Calculated properties

SnTi3 (Pm-3m), (111) slab, thickness t = 7.2 Å
functional: DFT (PBE)
surface energy γ: 1.5 J/m2

CuPt-ordered InP0.5As0.5, neutral In-on-P antisite defect, 28 atoms per supercell, pure elements as reference
functional: r²SCAN+rVV10
remark: doubtful: it includes the strain energy of another functional's geometry
formation enthalpy: 2.5 eV

TiSi2O6 (C222), N substituting for O (next to 2 Si), 4.17% N
functional: DFT (PBEsol)
lattice parameter along the a axis: 5.157 angstrom
b-axis lattice constant: 9.404 angstrom
lattice parameter c: 5.858 angstrom
mean distance between the dopant and its 2 nearest neighbours: 1.683 angstrom
relative variation of the volume per atom: 0.592 %

GeSe2, Sb substituting for Ge in a sheet, 1 in 12
functional: PET-OMAD-S (machine-learned potential)
energy of substitution: 0.1 eV

Zn2CuMn (P4/mmm), (110) slab, thickness t = 3.8 Å
functional: DFT (PBE)
theoretical band gap: 0.0 eV

CaF2-type cobalt disilicide
functional: rSCAN
remark: doubtful: it includes the strain energy of another functional's geometry
ΔE_f: -0.4 eV per atom
experimental value: formation enthalpy -102.8 kJ/mol

Sn4SeS7 (P3m1)
functional: r²SCAN+rVV10
theoretical band gap: 1.6 eV

CsCl-type nickel monoaluminide, (110) slab, thickness t = 10.2 Å
functional: DFT (PBE)
WF: 4.7 eV
experimental value: work function 4.81 eV (CsCl structure (B2), (110) face, photoemission low-energy cutoff)

Sn2S2SeTe (P1), As replacing S (site 4 of 4), 1/8 substitution
functional: optB88-vdW
remark: doubtful: it includes the strain energy of another functional's geometry
energy of substitution: 1.0 eV

Pt4CuLa (Cmmm)
functional: DFT (PBEsol)
V/N: 18 Å³/atom

zinc-blende SnC (F-43m)
functional: WC
remark: doubtful: it includes the strain energy of another functional's geometry
ΔE_f: 0.8 eV per atom

Si2CGe (Pmn2_1), (100) slab, thickness t = 6.7 Å
functional: DFT (r2SCAN)
CBM depth below vacuum: 4.4 eV

fcc iridium
functional: revPBE
average DOS within approximately ±0.2 eV of the Fermi level: 0.965 states/eV per atom
Fermi velocity averaged over the Fermi surface: 7.565 10⁵ m/s

ordered SnS1.4Se0.6 (Cm), sheet, 2-layer stack
functional: PBE+D3(BJ)
remark: doubtful
CBM depth below vacuum: 5.3 eV

alpha-cadmium sulfate, Sb replacing Cd, 1/4 substitution
functional: DFT (PBE)
lattice parameter along the a axis: 6.787 angstrom
b-axis lattice constant: 4.941 angstrom
lattice parameter c: 4.925 angstrom
mean distance between the dopant and its 6 nearest neighbours: 2.527 angstrom
relative variation of the volume per atom: 5.597 %

WSSe (R3m), sheet, 1 layer thick
functional: DFT-LDA
remark: doubtful
ionization potential (IP): 6.0 eV